DFT results

Crystal, Space group, Case, Theory, Remark, Result, expt.
orthorhombic ordered PbS0.5Se0.5, #25, -, MS2, doubtful: it includes the strain energy of another functional's geometry, enthalpy of formation -0.51 eV per atom, -
tetragonal HfTa, #123, -, TPSS, -, density of states within about 0.2 eV of the Fermi energy 1.341 states/eV per atom; average band velocity magnitude at E_F 4.435 10⁵ m/s, -
trigonal Hg3Se2Te, #164, on the lattice of Pb3Se2Te, DFT-PBE, -, density of states within about 0.2 eV of the Fermi energy 0.678 states/eV per atom, -
SnSi3O8, R3m, -, SevenNet-0 (machine-learned potential), -, atomic volume 19.8 Å^3/atom, -
trigonal RuRh, #164, -, DFT-PBEsol, -, theoretical band gap 0.00 eV, -
monoclinic BeHg3Zn2Te6, #8, -, DFT-PBEsol, doubtful: the gap is so narrow that the bands may be inverted, m_h* (harmonic average over directions) 0.067 m₀, -
Li2MnO2, P-3m1, -, DFT-PBE, -, largest local magnetic moment (spin contribution) 4.409 μB, -
Hf3NbO8, I-42m, -0.5% uniaxial strain along [001], DFT-PBEsol, -, atomic volume 10.8 Å^3/atom, -
In2B3As2Sb3, Cm, -, PET-OMat-S (machine-learned potential), -, atomic volume 21.2 Å^3/atom, -
orthorhombic Ti2N2O, #36, -3% biaxial strain in the (100) plane, rSCAN, -, "m_h* (harmonic average over directions) 2.273 m₀; strain energy 9.472 meV/atom; average in-plane normal stress (+ tensile, − compressive) -2.901 GPa", -
Cd2ZnTe3, P3m1, -, DFT-PBE, -, single-crystal elastic constant C33 68.55 GPa; single-crystal elastic constant C44 13.38 GPa; Poisson's ratio ν_H in the Hill approximation 0.320; transverse wave speed c_T in a polycrystalline solid 1.668 km/s; elastic Debye temperature θ_D 171.7 K, -
AlB2-type yttrium diboride, #191, +2% biaxial strain in the (0001) plane, PET-MAD-S 1.6 (machine-learned potential), -, atomic volume 12.7 Å^3/atom, unstrained YB2 (P6/mmm): volume = 11.98 Å³/atom (diffraction)
ScGaN2, P3m1, on the lattice of AlGaN2, DFT-PBE, -, minimum optical phonon frequency ω_min at the Γ point (imaginary modes negative) 116.8 cm⁻¹; direction-averaged optical dielectric constant 6.293; isotropically averaged refractive index n(λ → ∞) 2.509; extraordinary minus ordinary refractive index -0.024, -
trigonal Zn6SeSTe4, #143, -, TPSS, -, m_h* (harmonic average over directions) 0.261 m₀, -
Ta2InSnS4, P-6m2, -1.5% uniaxial strain along [0001], DFT (LDA), -, density of states within about 0.4 eV of the Fermi energy 0.328 states/eV per atom, -
tetragonal CoAgAl2, #123, on the lattice of CoCuAl2, DFT-PBEsol, -, net spin moment 0.11 μB per atom, -
rhombohedral ScAl5N6, #146, +3% biaxial strain in the (11-20) plane, DFT-PBE, -, theoretical minimum direct energy gap 4.006 eV, -
trigonal CaCdZnS3, #156, -2% biaxial strain in the (0001) plane, vdW-DF-C09, -, atomic volume 24.3 Å^3/atom, -
trigonal Cd5HgS6, #156, -, DFT-PBEsol, -, theoretical minimum direct energy gap 0.644 eV, -
trigonal selenium, #152, -, PBE+D3(BJ), -, m_h* (harmonic average over directions) 0.238 m₀, "hole mass = 1.4 m_e (trigonal, density-of-states)"
orthorhombic SrPbZr2O6, #25, -, hybrid DFT (HSE06), -, theoretical band gap 4.64 eV, -
orthorhombic ordered SnS1.5Se0.5, #46, -, SevenNet-0 (machine-learned potential), -, atomic volume 25.4 Å^3/atom, -
rhombohedral AlInGa2O6, #146, -, DFT (LDA), -, electron effective mass m* 0.25 m₀, -
rhombohedral NaBiO2, #166, -, DFT-PBEsol, -, electron effective mass m* 0.44 m₀, -